DFT results

With r2SCAN meta-GGA, we obtain for MgRh7 [No. 225] a volume per atom of 13.9 Å³/atom.
With r2SCAN meta-GGA, we obtain for YSc5Al6 [No. 71] a volume per atom of 19.8 Å³/atom.
Calculations on TiRh3Zn2 [No. 65] with r2SCAN meta-GGA yield a volume per atom of 13.7 Å³/atom.
Calculations on Li2CdUCl8 [P2/m] with r2SCAN+U yield a volume per atom of 25.0 Å³/atom.
Calculations on Mn5Si4O14 [No. 2] with r2SCAN+U yield a volume per atom of 12.7 Å³/atom.
With r2SCAN meta-GGA, we obtain for Mg2AuZn3 [No. 166] a volume per atom of 16.6 Å³/atom.
Calculations on K4WO5 [No. 2] with r2SCAN meta-GGA yield a volume per atom of 17.8 Å³/atom.
Calculations on Ac2PuH8 [No. 71] with r2SCAN meta-GGA yield a volume per atom of 12.6 Å³/atom.
Calculations on La6AlSi2 [Immm] with r2SCAN meta-GGA yield a volume per atom of 30.8 Å³/atom.
With r2SCAN+rVV10, we obtain for C10H9NO4 [No. 2] a volume per atom of 9.2 Å³/atom. In the lab, it shows a volume of 9.65 Å³/atom (293 K, diffraction).
With r2SCAN+rVV10, we obtain for C12H12BBrCdN8 [P4/n] a volume per atom of 10.6 Å³/atom.
Calculations on Ti17Al12 [No. 217] with r2SCAN meta-GGA yield a volume per atom of 16.6 Å³/atom.
With r2SCAN meta-GGA, we obtain for BaZnSi [No. 47] a volume per atom of 26.8 Å³/atom. Measurements on BaZnSi (P63/mmc) find a volume of 26.90 Å³/atom (diffraction).
With r2SCAN meta-GGA, we obtain for Zr2WAl3 [No. 166] a volume per atom of 17.9 Å³/atom.
With r2SCAN meta-GGA, we obtain for Zr6Ti12O [No. 166] a volume per atom of 18.5 Å³/atom.
With r2SCAN meta-GGA, we obtain for Ru2ZrGe [No. 225] a volume per atom of 15.2 Å³/atom.
With r2SCAN meta-GGA, we obtain for MnPdAuZn [No. 119] a volume per atom of 15.1 Å³/atom.
With r2SCAN meta-GGA, we obtain for Fe2PtAl3 [No. 123] a volume per atom of 12.9 Å³/atom.
Calculations on Sc4Pt3In [No. 123] with r2SCAN meta-GGA yield a volume per atom of 18.7 Å³/atom.
Calculations on NiAu3As8 [R-3] with r2SCAN meta-GGA yield a volume per atom of 19.1 Å³/atom.
With r2SCAN+rVV10, we obtain for SrY2Te4 [No. 63] a volume per atom of 34.2 Å³/atom.
With r2SCAN meta-GGA, we obtain for YMnNiGe2 [No. 119] a volume per atom of 16.9 Å³/atom.
Calculations on Ta3Fe8Al [No. 156] with r2SCAN meta-GGA yield a volume per atom of 13.2 Å³/atom.
With r2SCAN meta-GGA, we obtain for Sc2Zn [No. 63] a volume per atom of 20.5 Å³/atom.